TM run on Au₃CuY₂Mg₂ (I4mm) finished: average volume per atom = 20 Å3/atom
r²SCAN run on Zr₂CN (P4mm) finished: average volume per atom = 13 Å3/atom
PBEsol run on V₂CaO₆ (C2/m) (remark: doubtful) finished: average volume per atom = 15 Å3/atom
PBEsol run on InPt₂Zn (Pmm2), under biaxial strain of -0.5% in the (010) plane finished: average volume per atom = 16 Å3/atom
PBEsol run on Bi₂ScNaO₆ (R3), under biaxial strain of -1.5% in the (0001) plane finished: average volume per atom = 14 Å3/atom
r²SCAN run on InAl2P3 (Immm) finished: average volume per atom = 18 Å3/atom
PET-OMAD-S (machine-learned potential) run on Cd₂MgSeTe₂ (P3m1) finished: average volume per atom = 32 Å3/atom
PET-OMAD-S (machine-learned potential) run on wurtzite InSb, under biaxial strain of -3% in the (0001) plane finished: average volume per atom = 33 Å3/atom; vs observed: unstrained InSb (F-43m): volume 33.98 Å³/atom (diffraction)
HSE06 run on Zn₃MgCdSTe₄ (Cm) finished: average volume per atom = 29 Å3/atom
PET-MAD-S 1.6 (machine-learned potential) run on CdRu₂V (Fm-3m), at 10 gigapascals finished: average volume per atom = 14 Å3/atom
SevenNet-l3i5 (machine-learned potential) run on In₂SnGeN₄ (I-42m) finished: average volume per atom = 16 Å3/atom
HSE06 run on η-AuSn4 (Ccce) finished: average volume per atom = 25 Å3/atom; vs observed: AuSn4 (Aea2): volume 24.84 Å³/atom (diffraction)
OFR2 run on Cd₂MgSe₃ (P6₃mc) finished: average volume per atom = 27 Å3/atom
HSE06 run on Zn₂LaBaSi₂ (P-3m1) finished: average volume per atom = 25 Å3/atom
SevenNet-l3i5 (machine-learned potential) run on MoNbN (P4/nmm) finished: average volume per atom = 13 Å3/atom
PET-OMAD-S (machine-learned potential) run on cinnabar-type HgSe (P3221) finished: average volume per atom = 25 Å3/atom; vs observed: HgSe (F-43m): volume 27.98 Å³/atom (diffraction)